Compound & Space group & Case & Method & Remark & Result & expt. \\
\hline
WMo & R-3m & - & DFT (PBE) & - & ρ 14.20 g/cc; nearest-neighbor distance averaged over all atoms 2.723 angstrom; unit-cell parameter a 2.997 angstrom; lattice constant c 12.62 angstrom; minimum W–neighbor distance d_min 2.723 angstrom & - \\
cubic Y2O3 & Ia-3 & -1.2% biaxial strain in the (001) plane & DFT (PBEsol) & doubtful & hole effective mass mh* harmonically averaged over directions 3.939 m_e & - \\
Ba2TiNbO6 & P4/mmm, no. 123 & in the unit cell of Sr2TiNbO6 & DFT (PBEsol) & - & nearest-neighbor distance averaged over all atoms 2.131 angstrom; average distance from the Ba site to its 12 nearest neighbors 2.802 angstrom & - \\
BaSr2Ti3O9 & P-3m1, no. 164 & (0001) in-plane biaxial strain of +0.75% & SevenNet-l3i5 (machine-learned potential) & - & volume per atom 12.7 A^3/atom & - \\
Tl2LaLuS4 & C2/m, no. 12 & - & MACE-MPA-0 (machine-learned potential) & without LO-TO splitting & top zone-centre optical mode 252 1/cm & - \\
alpha-SnSe & - & (100) in-plane biaxial strain of -2.4% & PBE0@PBE & doubtful: the k-points may have missed a band edge, or a crossing of bands & calculated bandgap 1.21 eV & unstrained SnSe (Pnma): band gap 0.88 eV (polycrystal, 95% dense, UV-Vis-NIR reflectance) \\
CdZnTe2 & Cm, no. 8 & - & HSE06@PBE & - & calculated direct gap Eg,dir 1.624 eV & - \\
Sr2GaTaO6 & P4/mbm, no. 127 & - & DFT (PBEsol) & - & formation energy from the elements -2.85 eV per atom & - \\
Cd3S2Se & P3m1 & - & Stillinger-Weber (force field) & - & volume per atom 25.8 A^3/atom & - \\
HfPd5 & F-43m, no. 216 & - & DFT (r2SCAN) & - & electronic DOS in a window of about ±0.2 eV centered on the Fermi energy 0.669 states/eV per atom & - \\
MoReS4 & Cm, no. 8 & - & DFT (LDA) & - & electronic DOS in a window of about ±0.2 eV centered on the Fermi energy 0.437 states/eV per atom & - \\
CoSe & P63/mmc & at 6 GPa & DFT (PBE) & - & lowest zone-centre optic mode frequency (negative when imaginary) 109.1 1/cm & - \\
GaAlSb2 & Cm, no. 8 & Cm ordering, 39% unlike pairs & PET-MAD-S 1.6 (machine-learned potential) & - & formation energy from the elements -0.25 eV per atom & - \\
K2NiF4-type Sr2RuO4 & - & - & r2SCAN+rVV10 & - & electronic DOS in a window of about ±0.2 eV centered on the Fermi energy 0.487 states/eV per atom & - \\
Mo4SSeTe6 & - & sheet, -1.5% biaxial strain in its plane & DFT (r2SCAN) & - & calculated bandgap 0.00 eV & - \\
Al2AsSb & R3m, no. 160 & under +2.4% shear between [0001] and [1-100] & DFT (PBE) & - & total energy per atom referenced to zero strain 1.396 meV/atom; shearing stress 0.691 GPa & - \\
Cd3F2Br2Cl2 & Fmmm & +1% uniaxial strain along [010] & DFT (PBEsol) & - & total energy per atom referenced to zero strain 0.343 meV/atom; σ_uniaxial (tensile > 0) 0.386 GPa & - \\
BaZn2PAs & P3m1 & on the lattice of SrZn2PAs & DFT (PBEsol) & - & nearest-neighbor distance averaged over all atoms 2.574 angstrom; average distance from the Ba site to its 6 nearest neighbors 3.102 angstrom & - \\
CsRbClI & P4mm, no. 99 & - & DFT (r2SCAN) & - & calculated direct gap Eg,dir 4.780 eV & - \\
Cs3YBr6 & Fm-3m, no. 225 & - & DFT (LDA) & - & electron effective mass m* 0.34 m_e & - \\
SbAlO3 & P4mm, no. 99 & - & DFT (LDA) & - & electron effective mass m* 0.32 m_e & - \\
Sn2GeSiO6 & R3, no. 146 & - & MACE-MPA-0 (machine-learned potential) & - & formation energy from the elements -2.00 eV per atom & - \\
ScVC2 & R-3m, no. 166 & - & PET-MAD-S 1.6 (machine-learned potential) & - & formation energy from the elements -0.64 eV per atom & - \\
GeSiC2 & P-6m2, no. 187 & pressure: 6 GPa & PBE+D2 & - & volume per atom 13.0 A^3/atom & - \\